DFT results

Within r2SCAN, a Nb-on-U substitution in U$_3$BaK$_4$O$_{12}$ in Im$\bar{3}$m (1 in 6) is found to have a calculated largest gap near E$_F$ of 1.734 eV and a calculated electronic gap between occupied and empty levels of 0.000 eV. Within r2SCAN, a neutral vacancy on the Ti sublattice in AuMoTi$_2$ in Fm$\bar{3}$m (32-atom cell, from the pure elements) is found to have an energy of formation of 2.61 eV. Within PBEsol, the (100) facet of PtHf$_2$Si$_2$ in P4/mbm (6.3 Å film) is found to have an E$_{vac}$ − E$_{VBM}$ of 3.96 eV. MgRa$_2$F$_6$ in I4/mmm was studied in PBEsol, where its enthalpy of formation equals -3.70 eV atom⁻¹. Within HSE06, BiNbO$_4$ (bismuth niobate) in Cmc2$_1$ is found to have a volume per atom of 14.0 Å³/atom. Measurements on BiNbO4 (P-1) find a volume of 13.55 Å³/atom (diffraction). A Hf-on-Y substitution (8-fold site) in Mn5Si3-type Y$_5$Si$_3$ (1 in 20) was studied in HSE06 (remark: doubtful: it includes the strain energy of another functional's geometry), where its substitution energy equals 0.57 eV. Within r2SCAN, the (110) surface of Ti2Ni3Si4 in Cmce (7.0 Å film) is found to have a density of states N(E) averaged over approximately E$_F$ ± 0.2 eV of 0.499 states/eV per atom. Sn$_2$Ge$_3$Se$_4$Te in Cm was studied in HISS+SOC, where its calculated bandgap equals 0.54 eV. NiCO$_5$ in P1 was studied in LDA+U (remark: doubtful: the run may have ended in a false, metastable or unconverged electronic or spin state), where its electron band mass equals 4.10 m₀. Within HSE06, In$_2$AuAgTe$_8$ in P$\bar{1}$ is found to have a calculated bandgap of 0.00 eV. La$_4$SiAs$_2$Se in P2/m was studied in r2SCAN, where its enthalpy of formation equals -1.70 eV atom⁻¹. The (100) facet of wurtzite-derived Mg$_2$SbN$_3$ (10.3 Å film) was studied in HSE06, where its calculated bandgap equals 2.74 eV. Mg2PdO4 in Cmmm was studied in PBEsol+DMFT, where its maximum long-time d-shell magnetic moment in the paramagnetic phase equals 0.000 Bohr magnetons and its max. d-shell μ$_{inst}$ equals 1.095 Bohr magnetons. Rh substituting for Nb in C15 NbCo2 in Fd-3m (1 in 8) was studied in PBEsol, where its density of states N(E) averaged over approximately E$_F$ ± 0.4 eV equals 1.464 states/eV per atom, its spin polarisation in the vicinity of the Fermi level equals -7.82 %, its total spin moment per cell equals 4.137 Bohr magnetons and its maximum local spin moment equals 0.300 Bohr magnetons. A neutral vacancy on the Ga sublattice (site 5 of 7) in Ga$_7$InP$_2$As$_6$ in P1 (32-atom cell) was studied in r2SCAN, where its avg. 1NN radial relaxation around the defect (+ outward, − inward) equals -0.047 Å and its displacement d$_{max}$ of the most displaced host atom equals 0.320 Å. A neutral Al-on-As antisite (site 6 of 8) in Ga5Al3As8 in R3m (48-atom cell) was studied in r²SCAN-L, where its calculated largest gap near E$_F$ equals 0.305 eV and its calculated electronic gap between occupied and empty levels equals 0.000 eV. Sc substituting for Zn in LiNbO3-type ZnTiO3 in R3c (1 in 8) was studied in HSE06 (remark: doubtful: it includes the strain energy of another functional's geometry), where its substitution energy equals -3.74 eV. Within PET-OMAD-S (machine-learned potential), a Ca-on-Cd substitution in cadmoselite (cadmium selenide) (1 in 18) is found to have a substitution energy of -2.20 eV. The (11$\bar{2}$0) facet of Sn$_2$Pt$_4$YCa in P$\bar{6}$m2 (9.0 Å film) was studied in PBEsol, where its electron work function equals 4.05 eV. Within HISS+SOC, SnCd$_2$Br$_6$ in C2/m is found to have an electron band mass of 0.58 m₀. A Sb-on-Bi substitution in Bi$_2$O$_2$Te (bismuth oxytelluride) in I4/mmm (25% Sb) was studied in HSE06, where its calculated largest gap near E$_F$ equals 0.426 eV and its calculated electronic gap between occupied and empty levels equals 0.426 eV. Within LDA, the (110) surface of YAu3Ga2 in C2/m (8.5 Å film) is found to have an electron work function of 4.23 eV. In$_4$Cu$_3$Ni$_5$ in P2/m was studied in r²SCAN+SOC, where its density of states N(E) averaged over approximately E$_F$ ± 0.4 eV equals 0.504 states/eV per atom. Within PBEsol, the (010) facet of Mo$_2$TiZrC$_4$ in C2/m (7.7 Å film) is found to have a specific surface energy of 3.18 J m-2. Within PBEsol, a thin (10$\bar{1}$1)-oriented layer of Al$_7$Ta$_6$ (about 13 Å thick, with Ge for the outermost Al) is found to have a density of states N(E) averaged over approximately E$_F$ ± 0.2 eV of 0.640 states/eV per atom. Within WC, the (11$\bar{2}$0) facet of VMnKF$_6$ in P312 (10.9 Å film) is found to have an E$_{vac}$ − E$_{VBM}$ of 4.37 eV. Within PBEsol, a Ni-on-Au substitution in AgAuHf in P4/nmm (1 in 8) is found to have a density of states N(E) averaged over approximately E$_F$ ± 0.4 eV of 0.420 states/eV per atom. CuZr$_4$As in P4/mcc was studied in LDA, where its density of states N(E) averaged over approximately E$_F$ ± 0.4 eV equals 0.934 states/eV per atom. The (10$\bar{1}$0) facet of Ga$_2$Cu$_3$Sc in P6$_3$/mmc (7.2 Å film) was studied in HISS (remark: doubtful: it includes the strain energy of another functional's geometry), where its specific surface energy equals 1.55 J m-2. The (010) facet of Hg$_2$Rb$_4$O in C2/m (6.3 Å film) was studied in r2SCAN, where its electron work function equals 2.01 eV. Sr3CaFe4O12 in P4/mmm was studied in HISS, where its maximum local spin moment equals 3.729 Bohr magnetons. Within PBEsol, a neutral Pd vacancy in Zr6PdIn in Pm-3 (32-atom cell) is found to have a density of states N(E) averaged over approximately E$_F$ ± 0.4 eV of 1.064 states/eV per atom.